{"compound": "CsFeO8S2", "space_group": "P-3m1", "method": "PBE+U", "volume [Å³/atom]": 17}
{"compound": "Zr2WMoS8", "space_group": "P3m1", "system": "at 3 GPa", "method": "PBE+D3(BJ)", "volume [Å³/atom]": 18}
{"compound": "K2Si2O5", "space_group": "I41/a", "system": "+1% biaxial strain in the (110) plane", "method": "PET-OMAD-S (machine-learned potential)", "volume [Å³/atom]": 17, "measured": "unstrained K2Si2O5 (Cc): volume = 15.15 Å³/atom (150 K, diffraction)"}
{"compound": "Er5InNi2", "space_group": "I4/mcm", "method": "DFT-PBE", "volume [Å³/atom]": 24}
{"compound": "Ge5Si7", "space_group": "P3m1", "method": "Tersoff (force field)", "volume [Å³/atom]": 21}
{"compound": "BaS6SnTi2", "space_group": "P4/mmm", "system": "external pressure of 1 GPa", "method": "PET-OMat-S (machine-learned potential)", "volume [Å³/atom]": 22}
{"compound": "aluminum tantalate (AlTaO4)", "space_group": "P-4m2", "system": "external pressure of 4.5 GPa", "method": "CHGNet 0.3.0 (machine-learned potential)", "volume [Å³/atom]": 10, "measured": "AlTaO4 (C2/m) at ambient pressure: volume = 11.73 Å³/atom (diffraction)"}
{"compound": "Mo3ReS8", "space_group": "P-6m2", "system": "external pressure of 0.5 GPa", "method": "PBE+D3(BJ)", "volume [Å³/atom]": 17}
{"compound": "TiNbMo2", "space_group": "Imm2", "system": "-1.5% biaxial strain in the (001) plane", "method": "SevenNet-0 (machine-learned potential)", "volume [Å³/atom]": 16}
{"compound": "NiPt2Ru", "space_group": "P4/mmm", "method": "SCAN", "volume [Å³/atom]": 13}
{"compound": "Cu2GaInS4", "space_group": "I-4", "method": "DFT-r2SCAN", "volume [Å³/atom]": 20}
{"compound": "Cd2EuNa", "space_group": "P4/mmm", "method": "SevenNet-l3i5 (machine-learned potential)", "volume [Å³/atom]": 30}